{"compound": "Bi₂SrO₆", "space_group": "P3̄1m", "system": "+3% uniaxial deformation along [0001]", "method": "BLYP", "strain energy per atom [meV/atom]": 2.650, "σ_uniaxial (tensile > 0) [GPa]": 1.651}
{"compound": "ZnCdMgO₃", "space_group": "P3m1", "method": "GGA-PBE", "computed minimum direct energy gap [eV]": 1.186}
{"compound": "Bi3SbTe6", "system": "sheet, -3% biaxial strain in its plane", "method": "HSE", "computed minimum direct energy gap [eV]": 1.597}
{"compound": "ZnHg₂Pd", "space_group": "Pmm2", "system": "(001) biaxial strain, ε = +1.5%", "method": "GGA-PBEsol", "cell volume per atom [Å^3/atom]": 17.5}
{"compound": "orthorhombic CrYO₃", "system": "(001) biaxial strain, ε = +3%", "method": "PET-OMat-S (machine-learned potential)", "remark": "not the ground state", "strain energy per atom [meV/atom]": 18.49, "average in-plane stress (σxx + σyy)/2 (tensile > 0) [GPa]": 8.421}
{"compound": "B27 TiSi", "system": "at p = 10 GPa", "method": "GGA-PBE", "cell volume per atom [Å^3/atom]": 14.0}
{"compound": "Sn3PtSe8", "space_group": "C2/m", "method": "HSE06@PBE", "computed minimum direct energy gap [eV]": 1.375}
{"compound": "AgAuCuIn", "space_group": "P3m1", "method": "LDA", "remark": "doubtful", "average band velocity magnitude at EF [10⁵ m/s]": 10.25}
{"compound": "GaAlAsSb", "space_group": "P3m1", "system": "on the lattice of GaAlPSb", "method": "PBE+D3", "stiffness matrix element C33 [GPa]": 149.5, "stiffness matrix element C44 [GPa]": 26.40, "Poisson's ratio (Hill)": 0.299, "polycrystalline longitudinal sound velocity [km/s]": 4.958, "aggregate shear-wave velocity VS [km/s]": 2.654, "Debye temperature from elastic constants [K]": 301.7}
{"compound": "CdMnO2", "space_group": "C2/m", "system": "+1.6% uniaxial strain along [100]", "method": "PBE+U", "remark": "doubtful", "strain energy per atom [meV/atom]": 1.427, "σ_uniaxial (tensile > 0) [GPa]": 2.305}
{"compound": "GaMg₁₄Ba", "space_group": "Amm2", "system": "(010) biaxial strain, ε = +0.5%", "method": "vdW-DF", "density of electronic states g(E) within roughly 0.4 eV on either side of the Fermi level [states/eV per atom]": 0.462}
{"compound": "TaLaO₄", "space_group": "Cmmm", "method": "WC", "cell volume per atom [Å^3/atom]": 14.7, "observed": "TaLaO4 (Cmc21): volume 13.61 Å³/atom (diffraction)"}
{"compound": "Cu₃AgO₂", "space_group": "R3̄m", "method": "GGA-PBEsol", "reciprocal of the direction-averaged inverse hole effective mass [m0]": 0.482, "G_VRH [GPa]": 10.62, "polycrystalline Young's modulus (Hill) [GPa]": 30.64, "stiffness matrix element C11 [GPa]": 108.4, "stiffness matrix element C12 [GPa]": 69.39}
{"compound": "chalcopyrite ZnSiP₂", "system": "in the ZnGeP₂ lattice", "method": "GGA-PBEsol", "remark": "doubtful", "CBM effective mass [m0]": 0.32, "observed": "unstrained ZnSiP2 (I-42d): electron mass 0.11 m_e (300 K, Hall effect)"}
{"compound": "GaIn₂ScO₆", "space_group": "R3", "system": "(0001) biaxial strain, ε = +1%", "method": "r²SCAN", "CBM effective mass [m0]": 0.28}
{"compound": "Si2CSn", "space_group": "R3m", "method": "LDA", "density of electronic states g(E) within roughly 0.2 eV on either side of the Fermi level [states/eV per atom]": 0.293, "average band velocity magnitude at EF [10⁵ m/s]": 9.222}
{"compound": "MnCoSn", "space_group": "P63/mmc", "method": "GGA-PBEsol", "magnetic moment per atom [μB/atom]": 1.13, "observed": "saturation moment per atom 0.7 μB (Ni2In type)"}
{"compound": "SnSb", "space_group": "Pmna", "system": "-3% biaxial strain in the (001) plane, other dimensions held", "method": "GGA-PBE", "computed electronic band gap [eV]": 0.00, "observed": "unstrained SnSb (phase not stated): band gap 0 eV (a metal, no gap)"}
{"compound": "FeF₂", "space_group": "P4₂/mnm", "method": "PBE+U", "cell volume per atom [Å^3/atom]": 12.8, "observed": "volume 12.16 Å³/atom (diffraction)"}
{"compound": "ordered Mg₀.₇₅Zn₀.₂₅O", "space_group": "R3̄m", "method": "revPBE+D3(BJ)", "remark": "doubtful: the cell isn't fully relaxed", "cell volume per atom [Å^3/atom]": 9.6}
{"compound": "MoHfSi₄", "space_group": "F222", "method": "GGA-PBEsol", "computed electronic band gap [eV]": 0.00}
{"compound": "SnTiBa₂O₆", "space_group": "Fm3̄m", "system": "in the Ba₂ZrSnO₆ lattice", "method": "HSE", "computed minimum direct energy gap [eV]": 3.799}
{"compound": "SnCdSe₂", "space_group": "R3̄m", "method": "GGA-PBE", "mass per unit volume [g cm⁻³]": 6.267, "mean nearest-neighbour distance [Å]": 2.923, "unit cell dimension a [Å]": 4.198, "cell parameter along the c axis [Å]": 20.27, "average nearest-neighbor distance at the 6-coordinate Cd site [Å]": 2.891}
{"compound": "rock-salt HfN", "space_group": "Fm3̄m", "system": "(001) biaxial strain, ε = -1.5%", "method": "PET-OMat-S (machine-learned potential)", "cell volume per atom [Å^3/atom]": 11.4, "observed": "unstrained HfN (Fm-3m): volume 11.53 Å³/atom (diffraction)"}